Computed values

Calculations on a (010)-oriented surface of monoclinic Ba₂Cu₂BiS₅ in C2/m (film 4.0 angstroms in thickness) with optB88-vdW yield a calculated band-gap energy of 0.0 eV.
Calculations on the (110) surface of BeCdSe2 in I-42d (8.0 Å film) with DFT (PBEsol) yield a specific surface energy of 0.4 J/m².
With BEEF-vdW, we obtain for a neutral Ni vacancy in CaNi2Ga2 in I4/mmm (25-atom cell, from the pure elements) (remark: doubtful: it includes the strain energy of another functional's geometry) a defect formation energy of 0.8 eV.
Calculations on cubic PdBiAs in P2₁3 with SCAN+rVV10 yield a N(E) within ~0.4 eV of EF of 0.380 states/eV per atom.
Calculations on the (11-20) surface of SrCaZn2Sn2 in P3m1 (7.0 Å film) with vdW-DF2 (remark: doubtful: it includes the strain energy of another functional's geometry) yield a specific surface energy of 0.7 J/m².
Calculations on a (101̄0)-oriented surface of hexagonal Zr₃NiCu₂Al₃ in P6̄2m (film 11.2 angstroms in thickness) with hybrid DFT (HSE06) yield a workfunction of 3.3 eV.
With r2SCAN+rVV10, we obtain for a nanosheet of monoclinic MnCo₂Se₆ in C2/m (number of layers: 2) a N(E) within ~0.2 eV of EF of 0.388 states/eV per atom, a spin polarization around the Fermi energy of 12.22 % and a highest spin magnetic moment among all atomic sites of 3.142 μ_B.
Calculations on a neutral missing tellurium atom (VTe) in monoclinic Ge₂TeS₂ in Cc (periodic cell with 30 atoms) with hybrid DFT (HSE06) yield a calculated maximum gap around the Fermi energy of 2.002 eV and a calculated E_LUMO − E_HOMO of 2.002 eV.
With DFT (r2SCAN), we obtain for a neutral missing hafnium atom (VHf) in orthorhombic HfTiNi₂Si₂ in Pmn2₁ (periodic cell with 24 atoms) a N(E) within ~0.4 eV of EF of 0.622 states/eV per atom.
With hybrid DFT (HSE06), we obtain for orthorhombic Pd₂AgAuZn in Cmcm a V/N of 16 Å^3/atom.
With DFT-LDA, we obtain for a (100)-oriented surface of monoclinic Au₉Sn in C2/m (film 18.6 angstroms in thickness) a N(E) within ~0.2 eV of EF of 0.284 states/eV per atom.
Calculations on cubic ordered Li₂Te₀.₇₅S₀.₂₅ in Pm3̄m with DFT (PBEsol) yield a low-frequency dielectric constant of 9.
Calculations on a selenium atom occupying an oxygen lattice site (SeO) in orthorhombic MgHOF in Pnma (1 in every 8 substituted) with hybrid DFT (HSE06) yield a calculated maximum gap around the Fermi energy of 4.526 eV and a calculated E_LUMO − E_HOMO of 4.526 eV.
Calculations on a (001)-oriented surface of orthorhombic In₂BiTe in Cmcm (film 15.3 angstroms in thickness) with WC yield a calculated band-gap energy of 0.0 eV.
With PET-MAD-S 1.6 (machine-learned potential), we obtain for a zinc atom occupying a gold lattice site (ZnAu) (site 1 of 2) in orthorhombic YAu₃ in Pmmn (1 in every 24 substituted) a ΔE_sub of 0.3 eV.
Calculations on a (100)-oriented surface of tetragonal Ta₇Mo in I4/mmm (film 4.6 angstroms in thickness) with EAM (force field) yield a specific surface energy of 2.0 J/m².
With MVS, we obtain for trigonal PbMn₂O₆ in P3̄1m (remark: not the ground state) a N(E) within ~0.4 eV of EF of 0.081 states/eV per atom, a spin polarization around the Fermi energy of 98.49 % and a highest spin magnetic moment among all atomic sites of 3.031 μ_B.
Calculations on monoclinic AlPSe₃ in C2/m with TASK yield a calculated maximum gap around the Fermi energy of 1.466 eV and a calculated E_LUMO − E_HOMO of 1.466 eV.
Calculations on a bismuth atom occupying a magnesium lattice site (BiMg) (site 2 of 2) in rhombohedral Mg₂Zn₃SSe₄ in R3m (1 in every 8 substituted) with SevenNet-l3i5 (machine-learned potential) yield a ΔE_sub of 2.7 eV.
With DFT (r2SCAN), we obtain for As substituting for Bi in MgCu4Bi in F-43m (1 in 4) a N(E) within ~0.4 eV of EF of 0.315 states/eV per atom.
With DFT-LDA, we obtain for a neutral missing phosphorus atom (VP) (site 3 of 3) in monoclinic Ga₂Al₂P₃As in Pm (periodic cell with 32 atoms) (remark: doubtful) a total spin moment per cell of 0.333 μ_B and a highest spin magnetic moment among all atomic sites of 0.050 μ_B.
Calculations on FeSi-type RuSi in P213 with HISS yield a calculated maximum gap around the Fermi energy of 1.010 eV and a calculated E_LUMO − E_HOMO of 1.010 eV. Measurements on RuSi (P213) find a band gap of 0.26 eV (electrical transport).
With DFT (PBEsol), we obtain for a (100)-oriented surface of monoclinic Cu₂InGaSe₂Te₂ in C2 (film 11.8 angstroms in thickness) an ionisation energy of 4.8 eV.
With DFT-LDA, we obtain for a chlorine atom occupying an oxygen lattice site (ClO) (site 2 of 3) in α-BaZrP₂O₈ in C2/m (1 in every 32 substituted) a total spin moment per cell of 0.958 μ_B and a highest spin magnetic moment among all atomic sites of 0.312 μ_B.
With hybrid DFT (HSE06), we obtain for Rb2KAg3C6 in C2/m a calculated band-gap energy of 3.5 eV.
With DFT (r2SCAN), we obtain for a gallium atom occupying a platinum lattice site (GaPt) in Cu3Au-type MnPt₃ (1 in every 24 substituted) an a of 3.908 Å, a mean dopant–neighbour distance over the 12 closest atoms of 2.747 Å and a relative change in mean atomic volume of -0.087 %.
With DFT (PBEsol), we obtain for a (110)-oriented surface of tetragonal Sr₂MgAu in P4/mmm (film 16.1 angstroms in thickness) a workfunction of 2.7 eV.
Calculations on a (101) slab of ZrCo₂Ni₄ (thickness ≈ 11 Å, indices referred to the ordered cell) with hybrid DFT (HSE06) (remark: doubtful) yield a workfunction of 4.5 eV.
Calculations on a (101̄0)-oriented surface of trigonal CoAuCuSn₃ in P3̄m1 (film 3.5 angstroms in thickness) with r2SCAN+rVV10 yield a N(E) within ~0.2 eV of EF of 0.614 states/eV per atom.
Calculations on an iridium atom occupying a platinum lattice site (Ir_{Pt}) (site 2 of 2) in D022 VPt₃ in I4/mmm (1 in every 24 substituted) with r2SCAN+rVV10 yield a N(E) within ~0.4 eV of EF of 0.870 states/eV per atom, a spin polarization around the Fermi energy of 34.93 %, a total spin moment per cell of 7.376 μ_B and a highest spin magnetic moment among all atomic sites of 1.313 μ_B.
Calculations on tetragonal NbFeNiGa in I4̄m2 with hybrid DFT (HSE06) yield a N(E) within ~0.2 eV of EF of 0.114 states/eV per atom.
With DFT (PBEsol), we obtain for tetragonal Ti₂W₂CN in I4̄m2 a V/N of 12 Å^3/atom.